{"compound": "K2SbNbO6", "space_group": "Pmm2", "system": "(100) plane strained biaxially by -2%", "method": "PBEsol", "E_strained − E_unstrained [meV per atom]": 12.66, "⟨σ_∥⟩ (tension positive) [GPa]": -8.567}
{"compound": "alpha-AlLiO2", "system": "(11-20) plane strained biaxially by +1%", "experiment": "unstrained AlLiO2 (P41212): volume 10.43 Å³/atom (345 K, diffraction)", "method": "PET-MAD-S 1.6 (machine-learned potential)", "volume per atom [Å3/atom]": 8}
{"compound": "Ca3AsSb", "space_group": "Pmm2", "method": "PBE", "remark": "doubtful", "mean electronic dielectric constant ε_∞": 6.686, "long-wavelength index of refraction (isotropic average)": 2.586}
{"compound": "Si2Bi2O", "space_group": "I4/mmm", "method": "PBE+D3(BJ)", "electronic density of states near the Fermi level (within about 0.2 eV) [states/eV per atom]": 0.359}
{"compound": "Ti3Mo3C2N4", "space_group": "P3m1", "method": "PET-MAD-S 1.6 (machine-learned potential)", "volume per atom [Å3/atom]": 10}
{"compound": "clinoenstatite-type MgGeO3", "experiment": "volume 10.88 Å³/atom (293 K, diffraction)", "method": "SevenNet-l3i5+D3(BJ) (machine-learned potential)", "volume per atom [Å3/atom]": 11}
{"compound": "Ge5Si", "space_group": "Imm2", "system": "-3% strain along [100], no Poisson relaxation", "method": "PET-MAD-S 1.6 (machine-learned potential)", "remark": "without LO-TO splitting", "highest-frequency Γ mode without LO–TO splitting [cm-1]": 403}
{"compound": "HfSiC2", "space_group": "R3m", "method": "PET-OMAD-S (machine-learned potential)", "remark": "without LO-TO splitting", "highest-frequency Γ mode without LO–TO splitting [cm-1]": 771}
{"compound": "GeSb2Se4", "system": "two-dimensional crystal", "method": "MS2", "remark": "doubtful", "EA [eV]": 4.7}
{"compound": "Ga5P2As3", "space_group": "I-4m2", "method": "PBE", "conduction-band effective mass [mₑ]": 0.04}
{"compound": "MgCd2CoO4", "space_group": "P3m1", "method": "r2SCAN", "remark": "not the ground state", "net magnetic moment μ [μB/atom]": 0.4}
{"compound": "ordered Zr0.25Ti0.75N", "space_group": "Imma", "method": "LDA", "electronic density of states near the Fermi level (within about 0.4 eV) [states/eV per atom]": 0.417}